DFT results

We ran PET-OMAD-S (machine-learned potential) on SnZrPb₂O₆ (space group Amm2, no. 38) (-0.75% (100) biaxial strain) and found that its volume is 13.9 Å³ per atom.

In the lab, LaB6 (Pm-3m) at ambient pressure shows a volume of 10.26 Å³/atom (diffraction). When LaB₆ (space group Pm-3m, no. 221) (at 7.5 GPa) is calculated with PET-MAD-S 1.6 (machine-learned potential), the volume is 9.8 Å³ per atom.

When YAl3O6 (space group R3) is calculated with MACE-MPA-0 (machine-learned potential), the volume is 9.9 Å³ per atom.

We ran SevenNet-0 (machine-learned potential) on CdZn2O3 (space group P3m1) and found that its volume is 13.8 Å³ per atom.